Computed values

cubic beryllium germanide (Be$_2$Ge) (Fm$\bar{3}$m)
functional: r2SCAN
volume: 12.9 Å³ per atom

B1 scandium monosulphide, at a pressure of 7.5 GPa
functional: PBE
volume: 16.5 Å³ per atom
experiment: ScS (Fm-3m) at ambient pressure: volume = 17.23 Å³/atom (diffraction)

BaScGeH (P-6m2)
functional: PBEsol
lowest optical phonon at the zone centre (negative if imaginary): 95.34 cm⁻¹

cubic copper zinc nitride (CuZnN) (F$\bar{4}$3m)
functional: PBEsol
lowest optical phonon at the zone centre (negative if imaginary): -237.1 cm⁻¹

α-elemental boron (R$\bar{3}$m), (0001) plane strained biaxially by -3%
functional: r2SCAN+rVV10
hole mass (harmonic mean over directions): 0.239 m_e
energy relative to the unstrained cell: 25.71 meV/atom
mean in-plane stress, positive in tension: -20.05 GPa
experiment: unstrained B (β-rhombohedral, R-3m): hole mass = 1.8 m_e

BaMg2P2 (P-3m1)
functional: LDA
formation energy: -1.00 eV per atom

rocksalt hafnium(III) nitride, (001) plane strained biaxially by +1%
functional: SevenNet-0 (machine-learned potential)
volume: 11.8 Å³ per atom
experiment: unstrained HfN (Fm-3m): volume = 11.53 Å³/atom (diffraction)

tetragonal cadmium tin sulfide (Cd$_3$SnS$_4$) (P4/mmm)
functional: PBEsol
volume: 20.6 Å³ per atom

Li2AuGa (F-43m)
functional: PET-OMAD-S (machine-learned potential)
volume: 14.4 Å³ per atom
experiment: volume = 14.81 Å³/atom (diffraction)

trigonal Al$_2$As$_3$B (P3m1), shear strain of +2.4% between the [1$\bar{1}$00] and [0001] directions
functional: PBEsol
remark: without LO-TO splitting
highest zone-center phonon: 629 cm⁻¹

cubic niobium(II) oxide (Pm$\bar{3}$m)
functional: LDA
density of states within about 0.2 eV of the Fermi level: 0.364 states/eV per atom

trigonal B$_2$GaN$_2$P (P3m1), constrained to the AlB$_2$N$_2$P lattice
functional: LDA
calculated band gap: 0.57 eV

trigonal AlBPSb (P3m1)
functional: LAK
electron effective mass: 0.28 electron masses

cubic Ir$_3$Pt intermetallic (Pm$\bar{3}$m)
functional: PBEsol
volume: 14.3 Å³ per atom

AlB2-type zirconium boride, at a pressure of 2.5 GPa
functional: PBEsol+SOC
calculated band gap: 0.00 eV

tetragonal NbMo$_2$ intermetallic (I4/mmm)
functional: PBE
density of states within about 0.2 eV of the Fermi level: 0.505 states/eV per atom
mean Fermi velocity: 7.363 10⁵ m/s
shear modulus (Hill average): 99.00 GPa
Young's modulus (Hill average): 259.6 GPa
elastic constant C11: 408.7 GPa
elastic constant C12: 140.9 GPa

Na (Im-3m), at 8 GPa
functional: LDA
elastic constant C44: 13.51 GPa
Poisson's ratio (Hill average): 0.415
experiment: Na (Im-3m) at ambient pressure: C44 = 4.2 GPa (300 K), Poisson's ratio = 0.361 (Voigt-Reuss-Hill average of measured elastic constants)

rhombohedral MgSe$_3$Si (R$\bar{3}$)
functional: PET-OMAD-S (machine-learned potential)
volume: 20.9 Å³ per atom

cubic LiPdGa$_2$ intermetallic (Fm$\bar{3}$m)
functional: PBEsol
remark: without LO-TO splitting
highest zone-center phonon: 358 cm⁻¹

white tin (elemental tin), at a pressure of 6 GPa
functional: PBEsol
lattice constant a: 5.665 Å
lattice constant c: 3.071 Å
density: 8.000 g/cm³
mean distance to the nearest neighbour: 2.935 Å
shortest distance from Sn to its first shell of neighbours: 2.935 Å
longest distance from Sn to its first shell of neighbours: 3.071 Å
experiment: Sn (white tin, I41/amd) at ambient pressure: density = 7.3 g/cm³ (293 K); Sn (β (tetragonal), I41/amd) at ambient pressure: a = 5.832, c = 3.182 Å

tetragonal gallium aluminum nitride (Ga$_2$AlN$_3$) (I$\bar{4}$m2), constrained to the In$_2$AlN$_3$ lattice
functional: PBEsol+D3
electron effective mass: 0.11 electron masses

elpasolite K2NaScF6
functional: LDA
calculated band gap: 6.64 eV

cubic calcium difluoride (Fm$\bar{3}$m)
functional: LDA
remark: without LO-TO splitting
highest zone-center phonon: 339 cm⁻¹
experiment: highest zone-centre phonon = 320 cm⁻¹ (fluorite, Raman spectroscopy)

TaTi2C2N (P-3m1)
functional: PBE
remark: doubtful: it includes the strain energy of another functional's geometry
formation energy: -1.16 eV per atom

SrMg2Sb2 (P-3m1), on the lattice of CaMg2Sb2
functional: PBEsol
mean distance to the nearest neighbour: 2.912 Å
mean distance from the Sr site to its 6 nearest neighbours: 3.265 Å

antifluorite sodium monosulfide (Fm$\bar{3}$m), at a pressure of 3 GPa
functional: HSE06
calculated band gap: 3.87 eV

tetragonal Mg$_3$S$_2$Se (I$\bar{4}$m2)
functional: PBEsol
calculated smallest direct gap: 2.870 eV

zinc-blende ZnSe (F-43m), at 1 GPa
functional: LDA
calculated smallest direct gap: 1.347 eV
experiment: ZnSe (F-43m) at ambient pressure: band gap = 2.58 eV (298 K)

Ti2PtAl (I4/mmm)
functional: PET-OMat-S (machine-learned potential)
formation energy: -0.69 eV per atom

perovskite potassium trifluoromagnesate, at a pressure of 6 GPa
functional: PET-OMat-S (machine-learned potential)
mean lattice thermal conductivity at 300 K: 8.483 W/(m K)
mean lattice thermal conductivity at 300 K with a single isotope of each element: 8.576 W/(m K)
experiment: KMgF3 (Pm-3m) at ambient pressure: thermal conductivity = 10 W/(m K) (295 K)

Cu3Au-type Ir$_3$Nb
functional: PBEsol
volume: 14.6 Å³ per atom
experiment: volume = 14.72 Å³/atom (diffraction)

scheelite-type BaMoO4 (I41/a)
functional: PBEsol
remark: doubtful
hole mass (harmonic mean over directions): 3.036 m_e